First-principles data

- SrCoSi (P4/nmm, tetragonal): phonons alone in PBEsol, at 300 K electron mean free path λ (300 K) 11.0 nm
- InCrO3 (R3c): r2SCAN+U maximum magnetic moment on an individual atom 2.46 Bohr magnetons, saturation magnetisation μ_0M_s 0.63 T, energy of the lowest non-ferromagnetic order relative to the ferromagnetic state 0.5 meV per magnetic atom; vs experiment: InCrO3 (Pnma): ordered moment 2.5 μB (for Cr, at 1.5 K, by neutron diffraction, on a polycrystal)